[GFN1-xTB (tight binding)] In3BN4 [No. 156]: volume = 14.4 Å³ per atom
[PET-MAD-S 1.6 (machine-learned potential)] CoMoSi [No. 189], -0.75% [11-20] uniaxial strain: volume = 12.4 Å³ per atom
[MACE-MPA-0 (machine-learned potential)] Y2AgO4 [I4/mmm]: volume = 13.7 Å³ per atom
[DFT (PBEsol)] rock-salt magnesium sulfide [No. 225], -1% [001] uniaxial strain: volume = 17.3 Å³ per atom [observed: unstrained MgS (Fm-3m): volume = 17.61 Å³/atom (diffraction)]
[SevenNet-l3i5 (machine-learned potential)] CO2 [Fd-3m]: volume = 11.1 Å³ per atom [observed: CO2 (Pa-3): volume = 14.82 Å³/atom (150 K, diffraction)]
[revPBE] AlCu [R-3m]: volume = 14.0 Å³ per atom [observed: AlCu (C2/m): volume = 14.03 Å³/atom (diffraction)]
[vdW-DF-cx] alpha-quartz silica [No. 154], -1.2% biaxial strain parallel to (10-10): volume = 11.7 Å³ per atom [observed: unstrained SiO2 (P3121): volume = 12.58 Å³/atom (diffraction)]
[PET-MAD-S 1.6 (machine-learned potential)] hafnium silicate [No. 216]: volume = 22.9 Å³ per atom [observed: HfSiO4 (I41/amd): volume = 10.73 Å³/atom (diffraction)]
[GFN1-xTB (tight binding)] ordered Sn0.25Ge0.625Si0.125 [No. 156], -0.8% biaxial strain parallel to (0001): volume = 25.7 Å³ per atom
[DFT (PBEsol)] Al2NP [No. 156], -0.5% biaxial strain parallel to (0001): volume = 14.8 Å³ per atom
[GFN1-xTB (tight binding)] Ti2W2S3Se5 [No. 156]: volume = 18.0 Å³ per atom
[DFT (PBEsol)] RbCuMnS2 [I-4m2], +0.5% biaxial strain in the (100) plane: volume = 20.3 Å³ per atom
[rigid-ion Morse (force field)] GeZr4O10 [No. 139]: volume = 10.7 Å³ per atom
[rev-vdW-DF2] GeZrO3 [No. 87], external pressure of 1 GPa: volume = 15.3 Å³ per atom
[DFT (PBEsol)] SnClF [P63/mmc]: volume = 31.1 Å³ per atom [observed: SnClF (Pnma): volume = 22.59 Å³/atom (diffraction)]
[PET-OMat-S (machine-learned potential)] Zn4Ni3Cu [No. 139], -0.8% biaxial strain parallel to (001): volume = 12.2 Å³ per atom